- PbLaRhTiO6 in Pc: r²SCAN K0 190 GPa
- BaHgSe in P4/nmm: r2SCAN+rVV10 modulus of rigidity (G) 12 GPa, modulus of elasticity 33 GPa
- AlZr2Te2 in I4/mmm: r2SCAN+rVV10 net magnetization 0.00 Bohr magnetons per atom
- Li2TaAl in F-43m: r²SCAN modulus of rigidity (G) 36 GPa, modulus of elasticity 92 GPa
- PtCr2O6 in P42/mnm: r²SCAN K0 256 GPa
- Sc4N3Br in P63/mmc: r²SCAN formation energy per atom -1.87 eV per atom
- Hf4GaC3 in R-3m: r²SCAN modulus of rigidity (G) 137 GPa, modulus of elasticity 328 GPa
- La2CuGa3 in P-6m2: r²SCAN V/N 23.3 A^3/atom
- Eu3Al2Si3O12 in Ia-3d: r²SCAN mass density 5.83 g/cm^3, decomposition energy (negative if stable) 58 meV per atom, cohesive energy per atom 6.27 eV per atom
- Ti3WGe4Sb4 in P4mm, (001) facet: r²SCAN surface energy γ 0.85 J m⁻²
- Ni2VPb in P4/nmm: r²SCAN net magnetization 0.00 Bohr magnetons per atom
- Gd8Lu4Al17Si3O45N3 in P1: r2SCAN+U ΔSCF, scaled to measurement estimated energy of the first Ce³⁺ 4f–5d absorption band 2.34 eV
- Ga2AlN3 in Cmc21: HSE computed band gap Eg 4.06 eV [lab value: Ga2AlN3 (alloy, P63mc): band gap 4.09 eV (film, photoluminescence peak)]
- Nb3Re2Sn2 in I4/mmm, (001) facet: r²SCAN work function φ 4.38 eV
- Cs6Sb2Se7 in P21: HSE06+D3 computed Eg^dir 2.08 eV, computed SOC-corrected band gap 2.03 eV, mass density 4.46 g/cm^3, decomposition energy (negative if stable) 12 meV per atom
- Al2V4O9 in P-3c1, ion: Cu, by: interstitial, directions: 1: r2SCAN (on a learned potential's structures, which DFT didn't relax again where its forces were small, with any size correction from that potential's own relaxations) (remark: here with no correction for the supercell's size) copper interstitial migration energy along the most favorable pathway 2.34 eV
- HgAl2TeSe3 in P1: r2SCAN+rVV10 mass density 5.39 g/cm^3, decomposition energy (negative if stable) 43 meV per atom, cohesive energy per atom 3.41 eV per atom
- Ba4Al6O13 in I-43m: r²SCAN formation energy per atom -3.26 eV per atom
- LaNiGa2 in Cmcm, (100) surface, no spin: r²SCAN surface energy γ 1.29 J m⁻²
- Gd8RuTa7O32 in C2: r²SCAN mass density 8.60 g/cm^3, decomposition energy (negative if stable) 7 meV per atom, cohesive energy per atom 7.20 eV per atom
- 4H-GaN: r²SCAN modulus of rigidity (G) 114 GPa, modulus of elasticity 286 GPa [lab value: GaN (wurtzite, P63mc): shear modulus 121 GPa (single crystal, indentation), Young's modulus 287 GPa]
- NiTcAsO7 in P-3: r2SCAN+U+rVV10 max. atomic moment 1.70 Bohr magnetons, magnetization 0.00 T, energy change from FM to the most stable non-FM ordering -2 meV per magnetic atom
- CaMgCdTe3 in Cc, (100) surface: r2SCAN+rVV10 surface energy γ 0.37 J m⁻²
- HfTaN3 in Pnma: HSE computed band gap Eg 0.00 eV